orthorhombic Na2Au3 in Immm; DFT (PBE) (remark: without LO-TO splitting); maximum zone-center phonon frequency (no LO-TO splitting) 185 1/cm
zinc-blende ZnS in F-43m, (110) surface, 5.7 Å film; PET-OMat-S+D3(BJ) (machine-learned potential); surface energy γ 0.72 J m⁻²
strontianite (SrCO3) in Pnma, (001) face, 12.8 Å film; MACE-MPA-0 (machine-learned potential); surface energy γ 0.75 J m⁻²
rhombohedral CdCl2 in R-3m, isolated sheet, 2 layers; r2SCAN+D4; calculated smallest valence-to-conduction band gap at the same k-point 4.455 eV [observed: bulk CdCl2 (R-3m): band gap 6.4 eV (single crystal, near-normal-incidence reflectance)]
tetragonal AgPt in P4/mmm; rSCAN; calculated band gap Eg 0.00 eV
Ti6AlSiC4 in P-6m2, neutral C vacancy (site 2 of 2), 48-atom cell, from the pure elements; DFT (PBEsol); E_f 2.36 eV
triclinic TaNbBr5Cl3 in P1; r2SCAN+SOC (remark: doubtful: it includes the strain energy of another functional's geometry); ΔH_mix relative to Nb2Br5Cl3 (Cm) and Ta2Br5Cl3 (Cm) -3.283 meV/atom
(11-20)-oriented trigonal InGaPSb surface in P3m1, 6.3 Å film; DFT (PBEsol); ionisation energy 5.10 eV
diamond (C); HSE03; calculated band gap Eg 5.09 eV [observed: band gap 5.4 eV (diamond, 298 K)]
tetragonal PdPt5GeSi5 in P4mm, V(Pt)[0] (site 5 of 5), 48-atom cell, from the pure elements; r2SCAN meta-GGA; E_f 2.25 eV
(100)-oriented orthorhombic In3PAsSb surface in Imm2, 10.9 Å film; DFT (PBEsol); ionisation energy 4.66 eV
(001)-oriented monoclinic RuNiGe2 surface in P21/m, 18.9 Å film; DFT (PBE); E_vac − EF 4.46 eV
ZrTiO4 in I41/a, (001) surface, 7.8 Å film; SevenNet-l3i5 (machine-learned potential); surface energy γ 0.74 J m⁻²
Sn2S3Se in Cm, sheet, 1 layer; r2SCAN+D3(BJ)-ATM; calculated band gap Eg 1.46 eV
triclinic ordered Si0.5Ge0.5 in P1, In(Si) (site 6 of 6), 1 in 24; PET-OMat-S (machine-learned potential); substitution energy 0.94 eV
(100)-oriented layered perovskite KLaTiO4 surface, 3.8 Å film; DFT (PBEsol); EA 1.67 eV
PtPdGeSi in P21/m, (010) surface, 5.4 Å film; r2SCAN meta-GGA; E_vac − EF 4.72 eV
orthorhombic Co2Ni2As3P in Pmm2; PET-OMat-S (machine-learned potential) (remark: doubtful: the cell and its end members may not have kept one structure); ΔH_mix relative to CoNiAs2 (Pmma) and CoNiP2 (Pmma) 8.135 meV/atom
(010)-oriented monoclinic SiGe2N4 surface in P21/m, 6.0 Å film; DFT (PBEsol); EA 4.88 eV
rhombohedral AuGaAl in R-3m, Pt(Au), 1 in 8; DFT (PBEsol); DOS near EF (about ±0.4 eV) 0.285 states/eV per atom
(11-20)-oriented ferroelectric LiNbO3 surface, 5.1 Å film; WC; ionisation energy 6.23 eV
CoSi2, (110)-oriented film, about 9 Å thick; DFT (PBE); DOS near EF (about ±0.2 eV) 0.547 states/eV per atom
Ge-IV, Ar(i)[0], 32-atom cell, from the pure elements; r2SCAN meta-GGA; E_f 3.92 eV
(100)-oriented monoclinic ScB2N3 surface in C2/m, 10.6 Å film; DFT (PBE); EA 4.21 eV
ThCu2Ge2 in I4/mmm; DFT (PBEsol); atomic volume 17.1 A^3/atom
trigonal ordered Sn0.25Ge0.75 in P3m1, V(Sn)[0], 36-atom cell; r2SCAN meta-GGA; average outward displacement of the defect's nearest neighbors -0.436 Å; largest displacement magnitude among host-lattice atoms 0.553 Å
orthorhombic NbW2MoSe8 in Pmm2, V(Se)[0] (next to 1 Mo and 2 W), 24-atom cell; GFN1-xTB (tight binding); DOS near EF (about ±0.4 eV) 0.431 states/eV per atom
(11-20)-oriented trigonal ZnSiN2 surface in P3m1, 7.6 Å film; HSE06@PBE; ionisation energy 6.20 eV
tetragonal NaAgSe in P4/nmm, V(Na)[0], 24-atom cell, from the pure elements; r2SCAN meta-GGA (remark: doubtful: it includes the strain energy of another functional's geometry); E_f 2.39 eV
(001)-oriented tetragonal Ru2Al3 surface in I4/mmm, 21.5 Å film; DFT-LDA (remark: doubtful: it includes the strain energy of another functional's geometry); surface energy γ 1.50 J m⁻²
rhombohedral CdHgZr2S6 in R32; DFT-LDA; atomic volume 21.5 A^3/atom
rhombohedral GaAlSe3 in R32; DFT (PBE); a 6.528 Å; lattice constant c 17.65 Å; calculated density 5.104 g/cm^3; average distance from each atom to its closest neighbor 2.560 Å; average distance d_avg from Ga to the 6 nearest atoms 2.635 Å